Calculated properties

At the PET-OMAD-S (machine-learned potential) level, monoclinic YTaSe4 in #13 shows an atomic volume of 24 A^3/atom.
According to rVV10, TlYS2 in R-3m has an atomic volume of 27 A^3/atom.
According to GGA-PBEsol, cubic Ru4Al3Si in #229 has an atomic volume of 13 A^3/atom.
According to GGA-PBEsol, villiaumite (NaF) has an atomic volume of 13 A^3/atom. In the lab, it shows a volume of 12.44 Å³/atom (303 K, diffraction).